Simulation summary

monoclinic Cu2 Ni1 Pt1(010) [C2/m, #12], t_film = 5.3 Å
functional: GGA-PBEsol
DOS within ~0.2 eV of EF: 1.346 states/eV per atom

monoclinic Cd1 Mg2 O4 Zn1 [Pm, #6]
functional: GGA-PBEsol
ε∞ (isotropic average): 4.062
n_avg (long-wavelength limit, mean over directions): 2.015

tetragonal ordered Al0.5Ga0.5P [P-4m2, #115], Si substitutional on Al, on 1 of 8 sublattice sites
functional: r2SCAN+SOC
remark: doubtful: it includes the strain energy of another functional's geometry
substitutional energy: 2.12 eV

trigonal hafnium ditelluride [P-3m1, #164], sheet, number of layers: 2
functional: LDA
workfunction: 5.03 eV

Be3B2O6 [P42/mnm]
functional: MACE-MPA-0 (machine-learned potential)
V/N: 7.0 A^3/atom

Sn3SSe2 [P-3m1], neutral S vacancy, 24-atom cell, from the pure elements
functional: LDA
remark: doubtful
E_form: 2.32 eV

Bi3Se2S [P-3m1], (11-20) surface, 4.5 Å film
functional: GGA-PBEsol
remark: doubtful
DOS within ~0.2 eV of EF: 0.189 states/eV per atom

rhombohedral As4 Bi1 Ga4 In4 Sb3 [R3m, #160]
functional: LDA
computed band gap Eg: 0.00 eV

tetragonal lithium calcium silicate [I-42m, #121]
functional: rigid-ion Morse (force field)
V/N: 10.5 A^3/atom
expt.: volume = 10.33 Å³/atom (diffraction)

ZB indium phosphide(110), t_film = 10.4 Å
functional: PBE+D3(BJ)
computed Eg^dir: 1.204 eV
expt.: bulk InP (cubic (-43m), F-43m): band gap = 1.35 eV

monoclinic Cd2 Pb3 Te5 [C2/m, #12]
functional: GGA-PBEsol
V/N: 30.5 A^3/atom

rhombohedral ordered K2Se0.5Te0.5(11-20) [R-3m, #166], t_film = 8.3 Å
functional: HSE06@PBE
CBM depth below vacuum: 1.91 eV